First-principles data

## NiAs-type nickel(II) telluride
LDA results
remark: doubtful: it includes the strain energy of another functional's geometry
ΔE$_f$: -0.21 eV/atom
measured: formation enthalpy -37.6 kJ/mol (NiAs type, 298 K)

## hexagonal Sn$_2$Mo (P6$_2$22, #180)
PBE results
remark: without LO-TO splitting
ω$_{max}$(Γ): 201 cm⁻¹

## tetragonal YLaMgO$_4$ (I4mm, #107)
WC results
electron band mass: 0.53 m_e

## δ′-niobium nitride (P6$_3$/mmc, #194), biaxially strained by -2% in the (10$\bar{1}$0) plane
PBE results
density of states within about 0.2 eV of the Fermi energy: 0.199 states/eV per atom
average v$_F$: 5.108 10⁵ m/s

## tetragonal ordered In$_{0.2}$Sc$_{0.8}$N (I4/m, #87)
PBEsol results
cell volume per atom: 11.4 Å³ per atom

## tetragonal NaPdPSe4 (I4/mcm), -0.5% isotropic strain within the (100) plane
PBEsol results
lattice parameter c: 12.93 Å
density: 4.400 g cm⁻³
mean nearest-neighbor separation: 2.387 Å
minimum first-shell distance around Pd: 2.440 Å
largest Pd–ligand distance in the first coordination shell: 2.440 Å
lattice strain perpendicular to the (100) planes: 0.481 %

## monoclinic PdPtSe$_4$ (P2$_1$/c, #14), biaxially strained by -3% in the (010) plane
PBEsol results
E(ε) − E(0): 14.38 meV/atom
mean in-plane normal stress in the tension-positive convention: -3.618 GPa

## hexagonal Ba$_2$CsAsCl$_2$ (P$\bar{6}$m2, #187), +0.75% uniaxial deformation along [11$\bar{2}$0]
PBE results
remark: without LO-TO splitting
ω$_{max}$(Γ): 160 cm⁻¹

## Ag2Ga (P-62m), at 3 GPa
PBEsol results
remark: doubtful
N(E$_F$): 0.332 states/eV per atom

## trigonal ScGa$_3$In$_2$N$_6$ (P3m1, #156)
PBEsol results
calculated min. direct gap: 0.673 eV

## tetragonal ordered Ga$_{0.5}$Al$_{0.5}$P (P$\bar{4}$m2, #115), biaxially strained by -1% in the (001) plane
PBE results
ε(0): 11.5

## trigonal SnHf$_3$S$_8$ (P$\bar{3}$m1, #164)
PBE+D3(BJ) results
cell volume per atom: 21.8 Å³ per atom

## trigonal ordered In$_{0.25}$Ga$_{0.75}$Se (P3m1, #156)
PBE+D3(BJ) results
a: 3.836 Å
lattice parameter c: 16.07 Å
density: 5.189 g cm⁻³
mean nearest-neighbor separation: 2.517 Å
minimum first-shell distance around Ga: 2.453 Å
largest Ga–ligand distance in the first coordination shell: 2.613 Å

## ZnSiN2 (R3m)
LDA results
electron band mass: 0.45 m_e

## monoclinic W$_5$Nb$_2$ (C2/m, #12), biaxially strained by -1% in the (010) plane
PBEsol results
a: 9.450 Å
unit cell dimension b: 4.543 Å
lattice parameter c: 5.227 Å
density: 16.44 g cm⁻³
mean nearest-neighbor separation: 2.719 Å
minimum first-shell distance around Nb: 2.729 Å

## cubic Ca (calcium) (Im$\bar{3}$m, #229)
r²SCAN results
density of states within about 0.2 eV of the Fermi energy: 1.401 states/eV per atom
average v$_F$: 4.175 10⁵ m/s
c$_{11}$: 14.28 GPa
c$_{12}$: 16.70 GPa
c$_{44}$: 11.76 GPa

## Hf2ZrTiO8 (P2)
r²SCAN results
cell volume per atom: 13.4 Å³ per atom

## LaI2 (I4/mmm)
PBE+D3(BJ) results
lowest zone-center optical phonon frequency (negative if imaginary): 74.46 cm⁻¹

## rhombohedral Co$_2$RhIr (R$\bar{3}$m, #166)
PBEsol results
net spin moment: 0.97 Bohr magnetons per atom

## orthorhombic LaVO$_3$ (lanthanum vanadite) (Pnma, #62)
CHGNet 0.3.0 (machine-learned potential) results
cell volume per atom: 12.7 Å³ per atom
measured: volume 12.08 Å³/atom (diffraction)

## HfZrS4 (P1)
HSE06 results
calculated band-gap energy: 1.58 eV

## Ga2AlSbAs2 (Cm), -2% biaxial strain in the (001) plane
r²SCAN results
largest Al–ligand distance in the first coordination shell: 2.655 Å
lattice strain perpendicular to the (001) planes: 1.472 %

## trigonal ScGaO$_3$ (P3m1, #156), using the AlScO$_3$ cell parameters
PBE+D3(BJ) results
lowest zone-center optical phonon frequency (negative if imaginary): 94.69 cm⁻¹
mean high-frequency relative permittivity: 4.442
long-wavelength refractive index n$_∞$ averaged over polarisation directions: 2.108
optical anisotropy Δn (n$_e$ − n$_o$): -0.127

## tetragonal ordered SrHf$_{0.5}$Ti$_{0.5}$O$_3$ (P4/mmm, #123), at 15 GPa
PBE results
(V − V$_0$)/V$_0$: -7.492 %

## orthorhombic LiTaO$_3$ (lithium tantalate) (Cmcm, #63)
PBE results
a: 6.676 Å
unit cell dimension b: 7.611 Å
lattice parameter c: 5.670 Å
density: 5.438 g cm⁻³
mean nearest-neighbor separation: 1.915 Å
measured: LiTaO3 (trigonal, R3c): density 7.45 g/cm³ (single crystal, 298 K)

## B2 HgLi, -1.5% uniaxial deformation along [110]
PBE results
density of states within about 0.2 eV of the Fermi energy: 0.301 states/eV per atom
average v$_F$: 12.12 10⁵ m/s
E(ε) − E(0): 0.635 meV/atom
σ$_{uniaxial}$ (tensile > 0): -0.890 GPa

## trigonal TaHfVC$_3$ (P$\bar{3}$m1, #164), ordered, space group P$\bar{3}$m1, 0% unlike pairs
PBE results
density of states within about 0.4 eV of the Fermi energy: 0.320 states/eV per atom
energy per atom referenced to the P$\bar{3}$m1-ordered phase with 33% unlike pairs: 18.29 meV/atom

## monoclinic Nb$_2$Cr$_2$Co$_2$O$_9$ (Cc, #9)
PBE+U results
ΔE$_f$: -2.26 eV/atom

## monoclinic ordered CoGe$_{0.25}$Si$_{0.75}$ (P2$_1$, #4), +1.5% uniaxial deformation along [001]
PBEsol results
largest Ge–ligand distance in the first coordination shell: 2.833 Å
average Poisson strain: -0.410 %

## MgCu2TiO4 (C2/m), +2% biaxial strain in the (100) plane
PET-MAD-S 1.6 (machine-learned potential) results
cell volume per atom: 11.7 Å³ per atom

## orthorhombic AlIn$_2$P$_2$As (Imm2, #44)
PET-OMAD-S (machine-learned potential) results
ΔE$_f$: -0.30 eV/atom

## rhombohedral AlGaS$_3$ (R$\bar{3}$, #148)
PBEsol results
remark: doubtful
electron band mass: 0.15 m_e